Simulation summary

VW3 intermetallic [P4/mmm, no. 123]
functional: PBEsol
c-axis unscreened plasma energy: 6.853 eV
orientationally averaged ρλ figure of merit: 9.724 10⁻¹⁶ Ω m²
product of resistivity and electron mean free path in the ab plane: 9.902 10⁻¹⁶ Ω m²
ρλ figure of merit for c-axis transport: 9.385 10⁻¹⁶ Ω m²
structural energy difference relative to the Fm-3m form: 11.11 meV atom⁻¹
ν_H: 0.304

CaNiN (calcium nickel nitride) [P42/mmc, no. 131]
functional: r2SCAN
remark: doubtful: two programs disagree under PBEsol
c-axis unscreened plasma energy: 0.810 eV
ρλ figure of merit for c-axis transport: 345.9 10⁻¹⁶ Ω m²

BaCaZn2Ge2 [P-3m1]
functional: r2SCAN
remark: doubtful
c-axis unscreened plasma energy: 0.863 eV
ρλ figure of merit for c-axis transport: 201.6 10⁻¹⁶ Ω m²

V2Ga [I4/mmm]
functional: PBEsol
remark: doubtful
c-axis unscreened plasma energy: 2.042 eV
ρλ figure of merit for c-axis transport: 37.63 10⁻¹⁶ Ω m²

MgZr2Au3 [P4/mmm]
functional: r2SCAN
remark: doubtful
c-axis unscreened plasma energy: 4.435 eV

SrPd2Ga3 intermetallic [P6/mmm, no. 191]
functional: PBEsol
remark: doubtful
c-axis unscreened plasma energy: 5.475 eV

In2GaTe3 [P-3m1], +2% biaxial strain in the (0001) plane, other dimensions held
functional: r2SCAN
remark: doubtful
c-axis unscreened plasma energy: 4.732 eV
ΔE vs. the undeformed cell: 6.861 meV atom⁻¹

barium calcium platinum nitride BaCaPt2N2 [P-4m2, no. 115]
functional: PBEsol
remark: doubtful: two programs disagree under PBEsol
c-axis unscreened plasma energy: 0.680 eV
ρλ figure of merit for c-axis transport: 559.1 10⁻¹⁶ Ω m²

YZr2Cu intermetallic [P4mm, no. 99]
functional: PBEsol
remark: doubtful
c-axis unscreened plasma energy: 2.783 eV

HfRu2Cd intermetallic [P4/mmm, no. 123]
functional: r2SCAN
c-axis unscreened plasma energy: 5.059 eV
orientationally averaged ρλ figure of merit: 10.61 10⁻¹⁶ Ω m²
product of resistivity and electron mean free path in the ab plane: 10.63 10⁻¹⁶ Ω m²
ρλ figure of merit for c-axis transport: 10.56 10⁻¹⁶ Ω m²

LuZnGa3 [I4mm]
functional: r2SCAN
remark: doubtful
c-axis unscreened plasma energy: 3.261 eV

Ti2NiGa [P4/mmm], on the lattice of Sc2NiGa
functional: PBEsol
remark: doubtful: two programs disagree under PBEsol
c-axis unscreened plasma energy: 2.768 eV

Cu2AgAl3 intermetallic [P4/mmm, no. 123]
functional: r2SCAN+rVV10
remark: doubtful
c-axis unscreened plasma energy: 7.364 eV
ρλ figure of merit for c-axis transport: 9.606 10⁻¹⁶ Ω m²

CaGa2Si2 [P-3m1]
functional: r2SCAN
remark: doubtful
c-axis unscreened plasma energy: 2.414 eV

lanthanum cadmium copper silicide La2CdCuSi2 [P-6m2, no. 187]
functional: r2SCAN
remark: doubtful: two programs disagree under PBEsol
c-axis unscreened plasma energy: 1.548 eV

WC-type niobium nitride
functional: LDA
remark: doubtful
c-axis unscreened plasma energy: 1.540 eV
lab value: NbN (Fm-3m): plasma energy 8.89 eV (film, Drude-Lorentz fit to a published dielectric function)